Crystal	Space group	System	Theory	Calculated band gap [eV]	measured
Pt2SnZrSe8	P1	+2% (001) biaxial strain	LDA (VWN)	0.48	-
NaLi3Au4Br8	R-3m	+1.2% biaxial strain in the (0001) plane	HSE	4.02	-
V2Sr2O7	Cmcm	in the Sr2Ta2O7 lattice	GGA-PBEsol	1.16	unstrained V2Sr2O7 (P-1): band gap = 2.97 eV (powder, UV-visible absorption edge)
Al2CaS4	I422	-	GGA-PBEsol	3.30	Al2CaS4 (Fddd): band gap = 4.63 eV (single crystal, 300 K, optical energy gap)
Sc2Sb4O8BrCl	I4/mmm	-	GW (G0W0 from HSE06)	2.29	-
C10H4Br2N4S4	P2_1/c	-	r2SCAN+D3(BJ)	1.41	-
In2Al4N3P3	P3m1	-	rSCAN	0.00	-
PtSeS	Pm	Pm-ordered, unlike-pair fraction 46%	HSE06+D3	1.01	-
PbPd7P2	I4/mmm	+2.4% (001) biaxial strain, out-of-plane dimension fixed	GGA-PBEsol	0.00	-
Sn2MgO3	C2/m	-1% (001) biaxial strain	HSE06+D3	2.29	-
Nb4TaN5	R-3m	at 6 GPa	r²SCAN	0.00	-
CaCu2O3	Pmmn	+1% biaxial strain in the (001) plane, other dimensions held	r2SCAN+D3(BJ)-ATM	0.00	-
K2Au2ZrTe4	C2	-	GGA-PBEsol	0.25	-
Cs2UO4	Cmmm	-	HSE	3.92	-
RuSi2	P4/mmm	-	HSE	0.00	-
Co3RuNb2	R-3m	+3% (0001) biaxial strain	r²SCAN	0.00	-
W3Zr2Nb3	Immm	in the Nb3V2W3 lattice	r²SCAN	0.00	-
W5V2	I4/mmm	on the lattice of Nb5V2	MS-B86bl	0.00	-
AgSbO2	Pma2	-	r2SCAN+rVV10	1.59	-
ZrCuGe2	P4/nmm	-	WC	0.00	-
Ni2GeSi	Pmc2_1	-	LAK	0.00	-
TiC	P6_3/mmc	at 8 GPa	BLYP	0.00	-
HgPbSe2	P-4m2	on the lattice of CdHgSe2	HSE	1.01	-
Ga4TeSe3	P63mc	-	optB88-vdW	0.38	-
PbVF6	R-3m	-	HSE	3.05	-
TaSi5C6	P-4m2	-	HLE17	0.00	-
PbGeP2	I-42d	in the CdGeP2 lattice	HSE	0.00	-
GaIrTiMg	F-43m	-	r2SCAN0	2.44	-
NiCo2HfO6	R3	+0.8% biaxial strain in the (0001) plane	HSE	2.77	-
In2Zn	Fm-3m	-	HSE	0.00	-
orthorhombic ZnCu2GeS4	-	uniaxial strain ε = +1.6% along [010]	LDA	0.49	unstrained ZnCu2GeS4 (orthorhombic, Pmn21): band gap = 2.04 eV
Ru3MnTa2	P4/mmm	-	PBEsol+DMFT	0.00	-